First-principles data

La3ZnAlS7 (space group P6_3, #173), self-trapped hole polaron
functional: r2SCAN
remark: no self-trapped carrier was found
trapping energy: 0.00 eV

copper manganite (CuMn2O4) (space group I4_1/amd, #141)
functional: r²SCAN+U
volume: 11 Å³/atom
experiment: CuMn2O4 (Fd-3m): volume = 10.25 Å³/atom (diffraction)

Sc4Pd3Cu(1 1 0) surface (space group P4/mmm, #123), Sc4Pd3Cu termination above Sc4Pd3Cu
functional: r2SCAN
work function: 3.6 eV

LaMgRh(1 0 0) surface (space group Pnma, #62), a half layer of Mg termination above a half layer of Mg and La
functional: r2SCAN
work function: 2.8 eV

α-SnO (space group P4/nmm), F on O's site, in the growth that favours it most
functional: r²SCAN+rVV10 with HSE06 band edges
remark: further charges may be stable
formation energy with Fermi level in mid gap: 0.42 eV

DyMg(1 1 1) surface (space group Pm-3m, #221), a half layer of Mg termination above Dy
functional: r2SCAN
outer atoms move out from slab middle (Mg): -0.25 Å

LaCrSe3(1 0 1) surface (space group Pnma, #62), Se termination above La
functional: r2SCAN
tensile surface stress averaged over directions: 1.0 N/m

Ba3(BO3)As (space group P63/mmc), B vacancy
functional: r²SCAN with HSE06 band edges
remark: further charges may be stable
zero phonon line (electron capture at charge -2): 1.18 eV
relaxation energy (electron capture at charge -2): 0.54 eV
mean phonon energy (electron capture at charge -2): 36 meV
lower bound on the Huang Rhys factor (electron capture at charge -2): 14.9
classical barrier to nonradiative capture (electron capture at charge -2): 0.19 eV
emission peak if radiative (electron capture at charge -2): 0.64 eV

La3AlCrS7(1 0 0) surface (space group P2_1, #4), La termination above LaS2, from the bulk band edges
functional: HSE06
ionization energy: 3.8 eV

Ca4Ti4O11(1 0 0) surface (space group P1, #1), 2 O termination above O
functional: r2SCAN
work function: 3.6 eV

ordered Ba0.75Sr0.25S(1 1 1) surface (space group P4/mmm, #123), BaS termination above SrS, from the bulk band edges
functional: HSE06
ionization energy: 5.0 eV

Ag2CdSiS4 (space group Pmn2_1, #31), substitutional In impurity at the Cd site
functional: r²SCAN with HSE06 band edges
unpaired electrons (charge +1): 0.00
unpaired electrons (charge 0): 1
unpaired electrons (charge -1): 0.00

Pt2Te3 (space group R-3m, #166), neutral vacant Pt site, site 6c at 0 0 0.15, Pt-rich
functional: r²SCAN+rVV10
unrelaxed formation energy: 2.38 eV
change of net moment: 0.0 μB

rhombohedral antimony, dilute solid solution of manganese
functional: r²SCAN+rVV10
remark: it replaces Sb
heat of solution from its element: 0.57 eV
heat of solution at saturation: 1.05 eV
change of volume: -15.8 Å³ per solute atom
solute moment: 4.3 μB

SrP2 (space group P2_1/c, #14), substitutional O impurity at the P site, site 4e at 0.29 0.63 0.93, in the growth that favours it most
functional: r²SCAN with HSE06 band edges
remark: further charges may be stable
formation energy with Fermi level at valence band top (charge +1): 1.24 eV
formation energy with Fermi level at valence band top (charge -1): 2.56 eV

BABF (BaAl(BO3)F2) (space group P-62c, #190), substitutional vanadium impurity at the Al site
functional: DD-RSH-CAM
transition level above valence band (+2/+1): 1.90 eV
transition level below conduction band (+2/+1): 9.05 eV
transition level above valence band (+1/0): 3.99 eV
transition level below conduction band (+1/0): 6.96 eV
transition level above valence band (0/-1): 7.20 eV
transition level below conduction band (0/-1): 3.75 eV

Tl2Sn2S3(1 1 0) surface (space group C2/c, #15), Tl termination above S, from the bulk band edges
functional: r²SCAN+rVV10
ionization energy: 4.5 eV

silver hexacyanocobaltate (Ag3Co(CN)6) (space group P-31m, #162), (0001) face, a half layer of Ag termination above 3 N
functional: r2SCAN
filled surface states above valence top: 0.15 eV
tensile surface stress averaged over directions: -0.6 N/m

Ag3NbS4 (space group P-43m, #215), H interstitial
functional: r²SCAN+rVV10 with HSE06 band edges
zero phonon line (electron capture at charge +1): 1.29 eV
relaxation energy (electron capture at charge +1): 0.18 eV
mean phonon energy (electron capture at charge +1): 51 meV
classical barrier to nonradiative capture (electron capture at charge +1): 1.75 eV
emission peak if radiative (electron capture at charge +1): 1.11 eV
emission width at 300 K (electron capture at charge +1): 0.26 eV

Cr3Co(1 1 1) surface (space group Pm-3n, #223), a half layer of Cr termination above Co
functional: r2SCAN
moment within spheres of topmost atoms (Cr): 3.39 μB
moment within spheres of topmost atoms (Co): 1.51 μB

BaCaMgSbAs(0 1 0) surface (space group Cmc2_1, #36), Ba termination above Sb, from the bulk band edges
functional: r²SCAN+rVV10
electron affinity: 2.2 eV

Ca4Ta2O9 (space group P2_1/c, #14), substitutional F impurity at the O site, site 4e at 0.2 0.7 0.63, in the growth that favours it most
functional: r²SCAN with HSE06 band edges
remark: further charges may be stable
formation energy with Fermi level at valence band top (charge +1): -3.60 eV
formation energy with Fermi level at valence band top (charge 0): 1.23 eV

C15 ZrZn2 (space group Fd-3m), (100) surface, ending in half a plane of Zr over 2 Zn
functional: r2SCAN
tensile surface stress averaged over directions: 1.4 N/m

Ag2ZnIn2S5 (space group Cm), Mg on In's site, site 2a at 0.81 0 0.8
functional: r²SCAN with HSE06 band edges
transition level above valence band (0/-1): 0.11 eV
transition level below conduction band (0/-1): 1.13 eV